Simulation summary

hybrid DFT (HSE06) gives pyrochroite H₂MnO₂ (P3̄m1) (remark: not the ground state) a largest spin moment on one atom of 4.598 μB. When it is measured, the ordered moment is 4.95 μB (for Mn, at a low temperature).
DFT-PBEsol predicts that LaMnZn2 (P4/mmm) (spins ferromagnetic) has a formation energy of 0.00 eV/atom.
DFT-PBEsol gives ordered Ba₀.₅Ca₀.₅TiO₃ (P4/mmm) a volume of 12.0 Å³/atom.
HSE06@PBE predicts that ordered InGa₀.₅Al₀.₅S₃ (P6̄m2) has a calculated smallest direct gap of 1.320 eV.
DFT-PBEsol predicts that Zr₃Mo₃GaSn (R3) (under uniaxial strain of +0.75% in the [11̄00] direction) has a volume of 18.0 Å³/atom.
HSE06@PBE predicts that Zn6S2Se3Te (P3m1) has a calculated smallest direct gap of 1.151 eV.
DFT (r2SCAN) predicts that TaWN₂ (P3m1) (in the unit cell of MoWN₂) has a density of states within about 0.4 eV of the Fermi level of 0.348 states/eV per atom.
DFT-PBE gives orthorhombic IrSi a formation energy of -0.68 eV/atom. When it is measured, the formation enthalpy is -127.6 kJ/mol (powder, high-temperature mixing calorimetry).
DFT-PBE predicts that ordered PbTi₀.₅Hf₀.₅O₃ (P4mm) (remark: doubtful: it includes the strain energy of another functional's geometry) has a formation energy of -2.36 eV/atom.
hybrid DFT (HSE06) predicts that SnF₂Br₂ (Cmmm) ((010) plane strained biaxially by +2.4%) has a calculated band gap of 2.63 eV.
GFN1-xTB (tight binding) gives In₃Ga₂AlP₆ (P3m1) a volume of 24.0 Å³/atom.
GW (G0W0 from PBE) predicts that Ga₂AlSb₃ (P3m1) has a calculated band gap of 0.82 eV.